black P (Cmce), +1.5% shear strain between [100] and [001]
functional: optPBE-vdW
E_strained − E_unstrained: 0.753 meV per atom
shear stress σs: 0.776 GPa

orthorhombic Pt5 V1 (Cmmm)
functional: DFT-HSE06
E_form: -0.50 eV atom⁻¹

monoclinic La2 Na1 O6 Ru1 (C2/m)
functional: DFT-PBEsol
remark: not the ground state; without LO-TO splitting
highest-frequency Γ mode without LO–TO splitting: 687 cm^-1

Pt, biaxially strained by +0.5% in the (110) plane
functional: SOGGA
N(E) within ~0.2 eV of EF: 1.743 states/eV per atom
average electron speed at the Fermi level: 4.426 10⁵ m/s
free-carrier plasma energy averaged over all directions: 8.950 eV
⟨ρλ⟩ (orientational average): 3.413 10⁻¹⁶ Ω m²
E_strained − E_unstrained: 0.870 meV per atom
half-trace of the in-plane stress tensor (compression negative): 1.873 GPa
experimental value: unstrained Pt (Fm-3m): plasma energy = 5.15 eV (Drude fit by eye to infrared optical constants)